Computed values

BEEF-vdW run on orthorhombic RbAg3Al2 [Cmcm] finished: average volume per atom = 24.4 Å3/atom
r²SCAN run on Co5Al6 [P-3m1] finished: average volume per atom = 12.3 Å3/atom
r²SCAN run on orthorhombic Mn2Ga3 [Cmmm] finished: average volume per atom = 14.7 Å3/atom
r²SCANh run on triclinic Ag16HfSi7S24 [P1] finished: average volume per atom = 21.8 Å3/atom
r²SCAN run on tetragonal Fe6AlGe [P4/mmm] finished: average volume per atom = 12.1 Å3/atom
r²SCAN run on trigonal Ba3Sr2Ca4Mg3Si6O24 [P3] finished: average volume per atom = 12.6 Å3/atom
r²SCAN run on monoclinic Ca3MoO6 [P2_1/c] finished: average volume per atom = 12.8 Å3/atom
r²SCAN run on orthorhombic Pd3CuAl [Cmcm] finished: average volume per atom = 13.8 Å3/atom
r²SCANh run on triclinic ZrTi7Nb8Sb8O48 [P1] finished: average volume per atom = 12.3 Å3/atom
r²SCAN+rVV10 run on hexagonal Tl3(CO3)F [P6_3/m] finished: average volume per atom = 17.6 Å3/atom [lab value: Tl3(CO3)F (P21/m): volume 18.27 Å³/atom (diffraction)]
r²SCAN run on orthorhombic La3NiZn3 [Cmcm] finished: average volume per atom = 23.5 Å3/atom
r²SCANh run on monoclinic Zn16Al16O15N16S [Cm] finished: average volume per atom = 11.2 Å3/atom